DFT results

compound; symmetry; case; theory; cell volume per atom [Å^3/atom]; experiment
tetragonal Sr2ZnN2; I4/mmm; -; PBEsol; 18.6; volume 19.24 Å³/atom (diffraction)
rock-salt magnesia; -; P = 3 GPa; rigid-ion Morse (force field); 9.4; MgO (Fm-3m) at ambient pressure: volume 9.35 Å³/atom (300 K, diffraction)
zinc-blende indium(III) phosphide; -; under uniaxial strain of +2% in the [111] direction; PBEsol; 25.6; unstrained InP (F-43m): volume 25.27 Å³/atom (diffraction)
beta-tin; -; ε_biax = +1% in the (001) plane; PBE+D3(BJ); 27.5; unstrained Sn (I41/amd): volume 27.06 Å³/atom (298 K, diffraction)
zinc-blende CdSe; F-43m; -; bond-order (force field); 27.6; CdSe (P63mc): volume 28.05 Å³/atom (diffraction)
InAl3P4; P-43m; -; WC; 21.9; -
sphalerite-type cadmium telluride; -; -; PBE; 36.3; volume 34.01 Å³/atom (diffraction)
bcc niobium metal; -; -; PBEsol; 17.5; volume 17.98 Å³/atom (diffraction)
TaMoC2; P-6m2; -; r2SCAN; 10.9; -
VSb2; I4/mcm; -; PBEsol; 19.5; volume 20.18 Å³/atom (293 K, diffraction)
tetragonal NbAl2Ir; P4/mmm; -; r2SCAN; 15.2; -
trigonal ordered Hg0.5Zn0.5Se; P3m1; -; PBEsol; 25.6; -
tetragonal Ca2Bi; I4/mmm; -; LDA; 30.7; volume 30.71 Å³/atom (diffraction)
Cs2HfI6; Fm-3m; -; r2SCAN; 45.6; volume 43.46 Å³/atom (diffraction)
Sn2ZnO3; P-3m1; -; SevenNet-l3i5 (machine-learned potential); 14.0; -
tetragonal AlBAs2; P-4m2; P = 2 GPa; PBE; 18.1; -
rhombohedral sodium hydrogen fluoride; R-3m; P = 4 GPa; PBEsol; 10.8; NaHF2 (R-3m) at ambient pressure: volume 11.98 Å³/atom (diffraction)
B1 lead(II) selenide; -; -; PET-OMAD-S (machine-learned potential); 28.4; volume 28.45 Å³/atom (120 K, diffraction)
3C-SiC; F-43m; +2.4% uniaxial strain along [110]; PET-MAD-S 1.6 (machine-learned potential); 10.5; unstrained SiC (F-43m): volume 10.35 Å³/atom (diffraction)
SrGaSnH; P3m1; -; r2SCAN; 22.1; volume 22.59 Å³/atom (diffraction)
trigonal BeZnS2; P3m1; under uniaxial strain of -1% in the [0001] direction; SevenNet-0 (machine-learned potential); 17.3; -
cubic ordered Mg2Si0.75Ge0.25; Pm-3m; -; r2SCAN; 21.2; -
CdCl2-type cadmium(II) bromide; R-3m; under uniaxial strain of +1.5% in the [11-20] direction; PBE+D3(BJ); 29.2; -
A7 antimony; -; P = 1 GPa; PBEsol; 29.2; Sb (R-3m) at ambient pressure: volume 30.14 Å³/atom (diffraction)